DFT results

bismuthinite (Bi2S3) in Pnma; r2SCAN+D3(BJ); formation energy -0.52 eV per atom; vs expt.: formation enthalpy = -143.1 kJ/mol (298 K, tabulated standard enthalpy of formation)
aluminum antimonate in Cmcm; evGW@r2SCAN; calculated band gap 4.45 eV
SnHfO$_{4}$ in P2$_{1}$/m; DFT-LDA; calculated smallest valence-to-conduction band gap at the same k-point 3.101 eV
Be$_{4}$MgS$_{2}$Se$_{3}$ in Imm2; DFT (PBEsol); average electron effective mass 0.40 m_0